{"formula": "CaC2-II", "sg": "C2/c", "xc": "DFT (r2SCAN)", "energy of formation [eV/atom]": -0.14, "experimental value": "CaC2 (tetragonal, I4/mmm): formation enthalpy -14.1 kcal/mol"}
{"formula": "PrAlO₃", "sg": "P2₁/c, No. 14", "case": "no spin", "xc": "DFT (r2SCAN)", "energy of formation [eV/atom]": -3.39}
{"formula": "Ni₂Se", "sg": "P4/nmm, No. 129", "xc": "revTPSS", "energy of formation [eV/atom]": -0.01}
{"formula": "InNb₃O₈", "sg": "Cmcm, No. 63", "xc": "DFT (r2SCAN)", "energy of formation [eV/atom]": -2.63}
{"formula": "Hg₂In₈SnSe₃S₁₃", "sg": "R3m, No. 160", "xc": "r2SCAN+rVV10", "energy of formation [eV/atom]": -0.66}
{"formula": "SnTe₂", "sg": "Pa-3, No. 205", "xc": "DFT (r2SCAN)", "energy of formation [eV/atom]": -0.11}
{"formula": "Ta₄W₃C₆", "sg": "R3, No. 146", "xc": "DFT (r2SCAN)", "energy of formation [eV/atom]": -0.32}
{"formula": "Mg₂SiO₄", "sg": "Pmma, No. 51", "xc": "DFT (r2SCAN)", "energy of formation [eV/atom]": -3.02, "experimental value": "Mg2SiO4 (forsterite, Pnma): formation enthalpy -519.8 kcal/mol"}
{"formula": "DyAlO₃", "sg": "Pnma, No. 62", "xc": "SCAN", "energy of formation [eV/atom]": -3.69, "experimental value": "formation enthalpy -1794.6 kJ/mol, or -3.72 eV/atom (perovskite, 298 K)"}
{"formula": "Na2Sc2SnS6", "sg": "C2/m", "xc": "DFT (r2SCAN)", "energy of formation [eV/atom]": -1.58}
{"formula": "W₄PoTe₁₁O₄₈", "sg": "P-1, No. 2", "xc": "r2SCANh", "energy of formation [eV/atom]": -1.21}
{"formula": "LaScO3", "sg": "P63/mmc", "xc": "hybrid DFT (HSE06)", "energy of formation [eV/atom]": -3.59}
{"formula": "kyanite (Al₂SiO₅)", "xc": "hybrid DFT (HSE06)", "energy of formation [eV/atom]": -3.06, "experimental value": "formation enthalpy -2590 kJ/mol (298.15 K, solution calorimetry and heat capacities)"}
{"formula": "TaCu4", "sg": "I4/m", "xc": "DFT (r2SCAN)", "energy of formation [eV/atom]": 0.13}
{"formula": "Sn9Te10", "sg": "P4/mmm", "xc": "r2SCAN+rVV10", "energy of formation [eV/atom]": -0.23}
{"formula": "Ni₃ZnGaAl", "sg": "Amm2, No. 38", "xc": "DFT (r2SCAN)", "energy of formation [eV/atom]": -0.44}
{"formula": "Ac₅Ni₆Rh₄B₁₀C₅", "sg": "I-4m2, No. 119", "xc": "DFT (r2SCAN)", "energy of formation [eV/atom]": -0.47}
{"formula": "Ba₂Pt", "sg": "R-3m, No. 166", "xc": "rev-vdW-DF2", "energy of formation [eV/atom]": -0.68}
{"formula": "YSi₃", "sg": "Cmcm, No. 63", "xc": "r2SCAN+rVV10", "energy of formation [eV/atom]": -0.37}
{"formula": "VRhGa2", "sg": "P4/nmm", "xc": "DFT (r2SCAN)", "energy of formation [eV/atom]": -0.46}
{"formula": "PdSn2", "sg": "Fm-3m", "xc": "DFT (PBEsol)", "energy of formation [eV/atom]": -0.41, "experimental value": "PdSn2 (I41/acd): formation enthalpy -150 kJ/mol (at 300 K, by direct drop calorimetry)"}
{"formula": "BaBe3O4", "sg": "P-62c", "xc": "DFT (r2SCAN)", "energy of formation [eV/atom]": -2.94}
{"formula": "GaGe₂Te", "sg": "P-3m1, No. 164", "xc": "r2SCAN+rVV10", "energy of formation [eV/atom]": -0.21}
{"formula": "Sr₆CaMg₄O₅N₄", "sg": "R-3m, No. 166", "xc": "DFT (r2SCAN)", "energy of formation [eV/atom]": -1.95}